{"formula": "Zr2TiN", "sg": "Immm, no. 71", "xc": "r2SCAN", "shear modulus [GPa]": 78, "tensile modulus [GPa]": 199}
{"formula": "MgAl2Ti3O10", "sg": "Amm2", "xc": "HSE06", "theoretical minimum direct band gap [eV]": 4.58, "crystallographic density D_x [g/cm3]": 3.71, "E_compound − E_competing phases [meV per atom]": 22}
{"formula": "Rb4CaP", "sg": "P4/nmm, no. 129", "xc": "r2SCAN", "ΔE_f [eV/atom]": -0.47}
{"formula": "CaFe2As2 (Ca122)", "sg": "I4/mmm, no. 139", "case": "(001) face", "xc": "r2SCAN", "γ_surf [J/m^2]": 0.61}
{"formula": "Be (beryllium)", "sg": "R-3m, no. 166", "xc": "vdW-DF3-opt2", "volume [Å³/atom]": 7.8, "experimental value": "Be (P63/mmc): volume = 8.11 Å³/atom (diffraction)"}
{"formula": "SrHgO2", "sg": "R-3m", "xc": "r2SCAN's bands and phonons, by Fröhlich's formula", "Fröhlich polaron coupling constant (electron or hole, whichever is larger)": 3.2}
{"formula": "GdZn3P3", "sg": "P63/mmc", "xc": "r2SCAN", "crystallographic density D_x [g/cm3]": 5.42, "E_compound − E_competing phases [meV per atom]": -26}
{"formula": "Mg2Ti3O8", "sg": "Pmn2_1, no. 31", "xc": "r2SCANh", "static dielectric constant": 30.0}
{"formula": "Bi4Se3S3", "sg": "Pmc21", "xc": "r2SCAN+rVV10", "phonon MFP at 50% of cumulative κ_L at room temperature from the Boltzmann transport equation with r2SCAN [nm]": 15.8, "isotope-pure κ_ph at room temperature, averaged over directions (BTE, r2SCAN) [W m-1 K-1]": 0.99, "four-phonon scattering rate of heat-carrying phonons normalized to their total rate at room temperature (Boltzmann equation, r2SCAN functional) [%]": 9.3, "lattice thermal conductivity along the most conductive direction at room temperature (BTE, r2SCAN) [W m-1 K-1]": 1.66}
{"formula": "SrHoNiH5", "sg": "P21/m", "xc": "r2SCAN", "crystallographic density D_x [g/cm3]": 5.99}
{"formula": "Cs2NaNi2PtRhTe6", "sg": "C2/m, no. 12", "xc": "r2SCAN+rVV10", "theoretical minimum direct band gap [eV]": 0.62}
{"formula": "Fe5Ni4Si18", "sg": "I4/mmm", "case": "double counting: fixed, bands: r2scan, kelvin: 600, wavelength: 5000", "xc": "r2SCAN+DMFT at 600 K with a fixed double counting", "E_g from paramagnetic DMFT optics [eV]": 0.0, "reflectance at a wavelength of 5000 nm from dynamical mean-field theory [%]": 93, "DMFT absorption coefficient at 5000 nm [per μm]": 48.2, "conductivity spectral weight from 0 to 0.5 eV in DMFT, normalised to its band-theory value [%]": 93, "DMFT solar absorptance of a flat surface [%]": 44, "visible light transmittance of a 10 nm metal film (DMFT) [%]": 38}
{"formula": "Si2BO4N", "sg": "P6_3/m, no. 176", "case": "element: N", "xc": "the Bethe-Salpeter equation for an X-ray absorption spectrum (on r2SCAN's bands)", "σ_abs at the first N K-edge XAS peak (BSE) [Mb]": 2.30}
{"formula": "β-gallium oxyhydroxide", "xc": "r2SCAN", "volume [Å³/atom]": 7.9, "experimental value": "GaO(OH) (Pnma): volume = 8.22 Å³/atom (293 K, diffraction)"}
{"formula": "ordered Na0.25Li2.75P", "sg": "Pm-3m, no. 221", "xc": "r2SCAN+rVV10", "shear modulus [GPa]": 40, "tensile modulus [GPa]": 93}
{"formula": "K8Ba4Y4Se11SI3Br", "sg": "Pm, no. 6", "xc": "HSE06", "theoretical energy band gap [eV]": 2.78}
{"formula": "ordered Ga0.5Al0.5SiAs", "sg": "Pmn2_1, no. 31", "xc": "HSE06 with spin-orbit coupling where it matters, over all directions", "average electron effective mass [m₀]": 0.34}
{"formula": "Zr7B10S2", "sg": "P-3m1, no. 164", "xc": "r2SCAN", "bulk modulus B [GPa]": 216}
{"formula": "PtAs2", "sg": "Pa-3", "xc": "HSE06", "theoretical minimum direct band gap [eV]": 1.44}
{"formula": "Sn3O4 (tritin tetroxide)", "sg": "P4_2/mbc, no. 135", "xc": "r2SCAN", "ΔE_f [eV/atom]": -1.57}
{"formula": "IrPS", "sg": "P2_13, no. 198", "case": "temperature: 300", "xc": "Boltzmann equation in PET-MAD, on a structure that the potential relaxed and DFT didn't", "coherence (tunnelling) conductivity normalised to total κ_L at room temperature (BTE, MLIP force constants) [%]": 0.12, "4ph share of the total scattering rate of heat-carrying phonons at room temperature (phonon BTE with an ML potential) [%]": 3.6, "κ-weighted median phonon MFP (MLIP, BTE, 300 K) [nm]": 333.5, "phonon thermal conductivity along a at room temperature from the BTE with MLIP force constants [W m-1 K-1]": 53.28, "κ_lat along the b axis at room temperature from the phonon Boltzmann equation with a machine-learned potential [W m-1 K-1]": 53.28, "c-axis lattice thermal conductivity at room temperature from the Boltzmann transport equation with a machine-learned potential [W m-1 K-1]": 53.28}
{"formula": "Cd2In3", "sg": "I-43d", "xc": "r2SCAN", "volume [Å³/atom]": 27.5}
{"formula": "NiCu4Al5", "sg": "C2/m, no. 12", "case": "(001) face, ISPIN = 1", "xc": "r2SCAN", "γ_surf [J/m^2]": 1.64}
{"formula": "PaAs", "sg": "Fm-3m, no. 225", "xc": "r2SCAN", "volume [Å³/atom]": 24.2}
{"formula": "UV(BO3)2", "sg": "R-3", "xc": "r2SCAN+U", "magnetization M [μ_B/atom]": 0.50}
{"formula": "Cu3InS4", "sg": "I-42m, no. 121", "xc": "r2SCAN+rVV10", "crystallographic density D_x [g/cm3]": 4.76, "E_compound − E_competing phases [meV per atom]": 4, "energy of cohesion [eV/atom]": 3.88, "total density of states (TDOS) at E_F [per eV per atom]": 0.71}
{"formula": "Be2Ti3O8", "sg": "C2/m, no. 12", "xc": "r2SCANh", "ion-clamped dielectric constant": 4.95, "minimum optical phonon frequency at q = 0 [cm-1]": -136, "ω_max(Γ) with LO–TO splitting [cm-1]": 864}
{"formula": "Ca3Sc2S5", "sg": "R-3m", "case": "species: S", "xc": "r2SCAN+rVV10", "reaction energy for loss of solid sulfur [eV per S atom]": 4.33, "first-step mass loss due to S release [%]": 17.3}
{"formula": "cinnabar mercuric telluride", "xc": "r2SCAN+rVV10", "theoretical energy band gap [eV]": 0.68, "experimental value": "HgTe (F-43m): band gap = 0 eV (a semimetal, at an unstated temperature)"}
{"formula": "CdBe4Te5", "sg": "I-4m2", "case": "(101) surface", "xc": "r2SCAN+rVV10", "remark": "may be polar", "γ_surf [J/m^2]": 0.58}
{"formula": "LaAl3O6", "sg": "C2/m, no. 12", "case": "temperature: 300", "xc": "r2SCAN", "lattice thermal conductivity along the most conductive direction at room temperature (BTE, r2SCAN) [W m-1 K-1]": 17.35, "isotope-pure κ_ph at room temperature, averaged over directions (BTE, r2SCAN) [W m-1 K-1]": 15.50, "four-phonon scattering rate of heat-carrying phonons normalized to their total rate at room temperature (Boltzmann equation, r2SCAN functional) [%]": 4.2, "phonon MFP at 50% of cumulative κ_L at room temperature from the Boltzmann transport equation with r2SCAN [nm]": 18.2, "aa component of the lattice thermal conductivity tensor at room temperature (BTE with r2SCAN force constants) [W m-1 K-1]": 17.34, "phonon thermal conductivity along b at room temperature from r²SCAN Boltzmann transport calculations [W m-1 K-1]": 17.17}
{"formula": "AuZn2InSb8", "sg": "P2_1, no. 4", "xc": "HSE06", "theoretical minimum direct band gap [eV]": 0.54}